Simulation summary

CAM-B3LYP gives ZnVCaF6 (P312, trigonal) (+3.6% biaxial strain in the (0001) plane) a maximum atom-resolved spin moment of 2.466 Bohr magnetons, a ΔE vs. the undeformed cell of 11.11 meV/atom and a half-trace of the in-plane stress tensor (compression negative) of 3.763 GPa. optB88-vdW predicts that Pd2B (Pnnm, orthorhombic) (-3.6% biaxial strain in the (100) plane) has a mean atomic volume of 12.7 Å^3/atom. In experiments on unstrained Pd2B (Pnnm), the volume is 12.47 Å³/atom (diffraction). r²SCAN predicts that WVO5 (Amm2, orthorhombic) (remark: without LO-TO splitting) has a highest-frequency Γ mode without LO–TO splitting of 829 1/cm. HISS gives ZnRa2SeO6 (Fm-3m, cubic) a mean atomic volume of 13.1 Å^3/atom.